Simulation summary

* TiMnO4 in P2/c: r2SCAN+rVV10 (remark: not the ground state) electron band mass 1.01 m₀
* ordered ZnSn0.5Si0.5P2 in C2: HSE06 hybrid DFT cell volume per atom 20.8 Å³ per atom
* LiBaGaP2 in C2/m: HSE06 hybrid DFT unit cell dimension a 12.93 angstrom, length of lattice vector b 4.069 angstrom, cell length c 9.931 angstrom, D_calc 4.147 g cm⁻³, average distance from each atom to its closest neighbor 2.565 angstrom, β angle of the conventional unit cell 122.2 °
* cinnabar CdTe in P3121, Sc substituting for Cd, 1 in 12: HSE06 hybrid DFT calculated maximum gap around the Fermi energy 1.206 eV [lab value: undoped CdTe (F-43m): band gap = 1.56 eV (0 K)]
* SrPdF4 in I4/mcm, K_Sr center, 1 in 4: r2SCAN meta-GGA unit cell dimension a 5.830 angstrom, cell length c 10.81 angstrom, mean distance between the dopant and its 8 nearest neighbours 2.655 angstrom, ΔV_atom/V_atom 1.364 %
* V3C2(010) slab in Cmcm, 4.6 Å film: DFT (PBEsol) WF 4.70 eV
* tantalum dioxyfluoride (TaO2F) in Imma: DD-RSH-CAM calculated maximum gap around the Fermi energy 5.620 eV, calculated electronic gap between occupied and empty levels 5.620 eV [lab value: TaO2F (perovskite-type with empty A site, Pm-3m): band gap = 4.1 eV (powder, diffuse reflectance)]
* YSiTe3 in P-31m, Sb_Te center, 1 in 18: HSE06+D3(BJ) calculated electronic gap between occupied and empty levels 0.643 eV, M_tot per cell 1 μB, maximum spin magnetic moment on a single atom 0.283 μB
* YGaAl2 in P4/mmm: HSEsol density of electronic states g(E) within roughly 0.4 eV on either side of the Fermi level 0.286 states/eV per atom
* Sc2TiB6 in P6/mmm: DFT (PBEsol) (remark: without LO-TO splitting) top zone-centre optical mode 863 1/cm
* Ra2MgSb2 in Ibam, Ge_Sb center, 1 in 12: HSE12s calculated maximum gap around the Fermi energy 0.507 eV, calculated electronic gap between occupied and empty levels 0.507 eV, M_tot per cell 1 μB, maximum spin magnetic moment on a single atom 0.336 μB
* ordered GaTe0.125Se0.5S0.375 in P3m1: DD-r2SCANH calculated maximum gap around the Fermi energy 1.478 eV, calculated electronic gap between occupied and empty levels 1.478 eV
* SnPtO4 in I4_1md, N_O center (next to 1 Pt and 2 Sn), 1 in 16: DFT (PBEsol) (remark: doubtful: the cell isn't fully relaxed) M_tot per cell 1 μB, maximum spin magnetic moment on a single atom 0.502 μB
* SrCa2Al, thin (110)-oriented layer, about 8 Å thick (on the ordered crystal's own axes): HSE06 hybrid DFT WF 2.93 eV
* BaMnCoP2 in I-4m2: r2SCAN meta-GGA B0 96 GPa
* scheelite SrWO4 in I41/a, (101) surface, 9.8 Å film: vdW-DF-C09 ionisation energy 5.67 eV
* BaAg2BiP in P4/nmm, Au substituting for Ag (4-fold site), 1 in 16: r2SCAN+SOC ΔE_sub 0.03 eV
* AuBiOS in Cmme, neutral Bi-on-S antisite, 32-atom cell: HSE06 hybrid DFT density of electronic states g(E) within roughly 0.4 eV on either side of the Fermi level 0.131 states/eV per atom
* VPtGa(100) slab in I4mm, 9.7 Å film: HISS calculated Eg 0.00 eV
* Y2Co3ZnGe4 in C222, Lu_Y center, 1 in 6: AM05 (remark: doubtful: it includes the strain energy of another functional's geometry) ΔE_sub 0.35 eV
* Li2IrI5Br in Cm: PBEsol+SOC density of electronic states g(E) within roughly 0.4 eV on either side of the Fermi level 0.522 states/eV per atom
* Ag2ZnF5(001) slab in Cmcm, 10.6 Å film: HISS density of electronic states g(E) within roughly 0.2 eV on either side of the Fermi level 0.485 states/eV per atom
* HfAgZn14 in Amm2, V_Zn^{0} center (next to 14 Zn), 32-atom cell: DFT-LDA density of electronic states g(E) within roughly 0.4 eV on either side of the Fermi level 0.304 states/eV per atom
* MgPt2 in I4_1/amd, Zn_Mg center, 1 in 8: r2SCAN+rVV10 density of electronic states g(E) within roughly 0.4 eV on either side of the Fermi level 0.425 states/eV per atom
* MgTi3O6 in R-3, (11-20) surface, 7.7 Å film: r2SCAN+rVV10 EA 3.86 eV
* La3PbC in R-3m, Al_Pb center, 1 in 7: DFT (PBEsol) ΔE_sub 1.24 eV
* neptunium dihydride (NpH2) in Fm-3m, La_Np center, 1 in 8: DFT-LDA (remark: not the ground state) density of electronic states g(E) within roughly 0.4 eV on either side of the Fermi level 1.570 states/eV per atom, spin polarization P close to the Fermi level 78.52 %, M_tot per cell 26.69 μB, maximum spin magnetic moment on a single atom 2.927 μB
* HfVS2Se2, sheet: rVV10 density of electronic states g(E) within roughly 0.4 eV on either side of the Fermi level 0.513 states/eV per atom, spin polarization P close to the Fermi level 76.91 %, maximum spin magnetic moment on a single atom 1.146 μB
* Co4N in Pm-3m: PBEsol+DMFT largest lasting magnetic moment of any d shell in the paramagnetic regime 1.687 μB, maximum short-time (τ = 0) d-shell moment 1.899 μB
* ZrAu2Al(110) slab in Fm-3m, 7.0 Å film: r2SCAN meta-GGA surface formation energy 1.39 J/m2
* PdAuSb2, thin (10-10)-oriented layer, about 15 Å thick: DFT (PBEsol) unit cell dimension a 4.258 angstrom, length of lattice vector b 5.529 angstrom, average distance from each atom to its closest neighbor 2.724 angstrom, z_max − z_min of the atomic positions 13.09 angstrom
* LaCuIrGe2(100) slab in I-4m2, 4.2 Å film: DFT (PBEsol) surface formation energy 1.21 J/m2